We ran r2SCAN meta-GGA on Nb$_2$TaC$_3$ in C2/m and found that its theoretical VBM–CBM gap is 0.00 eV.
When Al$_3$P$_2$As in Imm2 (uniaxially strained by +1% along [001]) is calculated with revPBE, the theoretical VBM–CBM gap is 1.57 eV.
When MoSi$_7$C$_8$ in R3m (+1% [0001] uniaxial strain, lateral dimensions fixed) is calculated with r2SCAN meta-GGA, the theoretical VBM–CBM gap is 0.00 eV.
When NiCo$_3$Si$_4$ in R3 (at 3 GPa) is calculated with DFT-LDA, the theoretical VBM–CBM gap is 0.00 eV.
When ordered InSe$_{0.75}$S$_{0.25}$ in P3m1 is calculated with GW (G0W0@PBE), the theoretical VBM–CBM gap is 1.08 eV.
We ran GGA-PBEsol on Al$_2$Ga$_4$P$_3$As$_3$ in P3m1 (uniaxially strained by -1% along [11$\bar{2}$0]) and found that its theoretical VBM–CBM gap is 0.74 eV.
When rutile GeO$_2$ in P4$_2$/mnm (at 15 GPa) is calculated with GW (G0W0@PBE), the theoretical VBM–CBM gap is 4.21 eV. As measured, GeO2 (rutile, P42/mnm) at ambient pressure has a band gap of 4.68 eV.
We ran HSE06@PBE on ZnMg$_5$O$_6$ in P31m (+1% equibiaxial strain in (10$\bar{1}$0)) and found that its theoretical VBM–CBM gap is 4.70 eV.
When NaY2CuS4 in Cmcm (+1.5% uniaxial strain along [001], other dimensions held) is calculated with PBE0, the theoretical VBM–CBM gap is 2.56 eV.
When HfTi3Si3Ge in Pm is calculated with GGA-PBE, the theoretical VBM–CBM gap is 0.00 eV.
When PdPt$_3$Si$_4$ in Pm (under +3.6% shear between [001] and [100]) is calculated with GGA-PBEsol, the theoretical VBM–CBM gap is 0.00 eV.
When ordered Mo$_{0.5}$W$_{0.5}$S$_{0.5}$Se$_{1.5}$ in P3m1 (uniaxially strained by +3% along [0001]) is calculated with GFN1-xTB (tight binding) (remark: doubtful: it relaxed to a cell whose proportions differ from the given one's by over 8%), the theoretical VBM–CBM gap is 0.84 eV.
When HfSi$_3$C$_4$ in P3m1 (at 6 GPa) is calculated with GGA-PBEsol, the theoretical VBM–CBM gap is 0.84 eV.
We ran HSE06 hybrid DFT on PbO in P4$_2$/mmc and found that its theoretical VBM–CBM gap is 0.00 eV. Experimentally, PbO (tetragonal, P4/nmm) has a band gap of 1.9 eV (indirect).
When wurtzite GaP is calculated with PBE0@PBE, the theoretical VBM–CBM gap is 2.70 eV. When GaP (wurtzite, P63mc) is measured, the band gap is 2.13 eV (nanostructure, 4 K).
We ran HSE06@PBE on anti-Ruddlesden-Popper Sr4P2O in I4/mmm and found that its theoretical VBM–CBM gap is 2.04 eV.
We ran GGA-PBEsol on AgPtRu$_2$ in P3m1 (-3% equibiaxial strain in (0001)) and found that its theoretical VBM–CBM gap is 0.00 eV.
We ran HSE06@PBE on BiSbSe3 in Cm (remark: doubtful: the step to a band edge, which was taken from another method's bands, may not hold here) and found that its theoretical VBM–CBM gap is 0.52 eV.
We ran GGA-PBEsol on Cu$_5$YBa$_2$S$_6$ in C2/m (-1.5% equibiaxial strain in (100)) and found that its theoretical VBM–CBM gap is 0.79 eV.
We ran HSE06 hybrid DFT on zinc blende SnC (remark: doubtful: the pseudopotential, basis or grid may have caused an error) and found that its theoretical VBM–CBM gap is 2.23 eV.
When cubic SrF2 in Fm-3m is calculated with r2SCAN meta-GGA, the theoretical VBM–CBM gap is 7.56 eV.
We ran HSE06@PBE on ordered In$_{0.5}$Al$_{0.5}$Sb in R3m (-0.75% equibiaxial strain in (0001)) and found that its theoretical VBM–CBM gap is 1.09 eV.
When In5AlP3As3 in P3m1 (+3.6% shear strain between [11-20] and [1-100]) is calculated with DFT-LDA (remark: doubtful: the gap is so narrow that the bands may be crossed or inverted), the theoretical VBM–CBM gap is 0.07 eV.
When AlNb3 in R-3m is calculated with optB88-vdW, the theoretical VBM–CBM gap is 0.00 eV. Experiment gives AlNb3 (phase not stated) a band gap of 0 eV (a metal, no gap).
When AgAsF$_4$ in Cmmm is calculated with HSE06@PBE, the theoretical VBM–CBM gap is 2.99 eV.
We ran GGA-PBE on In$_8$CdNi in C222 and found that its theoretical VBM–CBM gap is 0.00 eV.
We ran AM05 on CsH$_2$PO$_4$ in P2$_1$/m (uniaxially strained by -1.5% along [001]) and found that its theoretical VBM–CBM gap is 5.44 eV.
When ordered Sc$_{0.5}$In$_{0.25}$Al$_{0.25}$N in Cm is calculated with PBEsol0, the theoretical VBM–CBM gap is 3.13 eV.
When ZnCdSSe in Pm (+1% uniaxial strain along [010]) is calculated with GLLB-SC, the theoretical VBM–CBM gap is 1.94 eV. When Cd0.5Zn0.5S0.5Se0.5 (wurtzite, P63mc) is measured, the band gap is 2.45 eV (film, 300 K, optical transmission).
When Zr$_2$N$_2$O in I4/mmm is calculated with PW91, the theoretical VBM–CBM gap is 1.60 eV.
We ran GGA-PBEsol on Cd3SeTe2 in I-4m2 (-1.6% biaxial strain in the (001) plane) and found that its theoretical VBM–CBM gap is 0.44 eV.
We ran HSE06+D3(BJ)-ATM on ordered Hf$_{0.75}$Ti$_{0.25}$O$_2$ in I$\bar{4}$2m (keeping the Hf$_3$ZrO$_8$ lattice) and found that its theoretical VBM–CBM gap is 5.03 eV.